{"compound": "MoSi2-type Au2Al(110)", "system": "7.0 Å thin film", "experimental value": "bulk Au2Al (phase not stated): band gap 0 eV (metallic, no gap)", "method": "GGA-PBE", "computed VBM–CBM gap [eV]": 0.0}
{"compound": "trigonal Ga1 In1 Se2", "space_group": "P3m1", "method": "r²SCAN", "computed VBM–CBM gap [eV]": 0.8}
{"compound": "C54 TiSi2", "space_group": "Fddd", "system": "(001) surface, 10.6 Å film", "experimental value": "bulk TiSi2 (Fddd): band gap 0 eV (a metal, no gap)", "method": "GGA-PBEsol", "computed VBM–CBM gap [eV]": 0.0}
{"compound": "tetragonal aluminium orthophosphate", "space_group": "I-4", "experimental value": "AlPO4 (phase not stated): optical gap 8.1 eV", "method": "GGA-PBEsol", "computed VBM–CBM gap [eV]": 5.7}
{"compound": "monoclinic Al1 Ga1 O3(010)", "space_group": "Cc", "system": "8.4 Å thin film", "experimental value": "Al1 Ga1 O3 (alloy, R-3c): band gap 6.45 eV (film, XPS energy-loss onset)", "method": "HSE06@PBE", "computed VBM–CBM gap [eV]": 4.9}
{"compound": "SiC", "space_group": "P-6m2", "system": "sheet, 2 layers", "experimental value": "bulk SiC (4H polytype, P63mc): band gap 3.26 eV", "method": "HSE06@PBE", "computed VBM–CBM gap [eV]": 2.9}
{"compound": "ZnTiSb2", "space_group": "R3m", "system": "sheet, 1 layer", "method": "optB88-vdW", "computed VBM–CBM gap [eV]": 0.3}
{"compound": "B2 ScRu", "space_group": "Pm-3m", "system": "(110) surface, 9.1 Å film", "method": "LDA", "computed VBM–CBM gap [eV]": 0.0}
{"compound": "cubic thallium hexachlorostannate", "space_group": "Fm-3m", "method": "HSE06@PBE", "computed VBM–CBM gap [eV]": 3.7}
{"compound": "NaYbS2", "space_group": "R-3m", "system": "(11-20) surface, 7.7 Å film", "experimental value": "bulk NaYbS2 (R-3m): band gap 2.7 eV (optical absorption)", "method": "r²SCAN", "remark": "4f levels left out", "computed VBM–CBM gap [eV]": 3.0}
{"compound": "VRuO4", "space_group": "P21/c", "system": "(010) surface, 4.7 Å film", "method": "LDA", "computed VBM–CBM gap [eV]": 0.0}
{"compound": "InVSe4", "space_group": "Pmn21", "system": "sheet, 1 layer", "method": "PBE+D3(BJ)", "computed VBM–CBM gap [eV]": 0.0}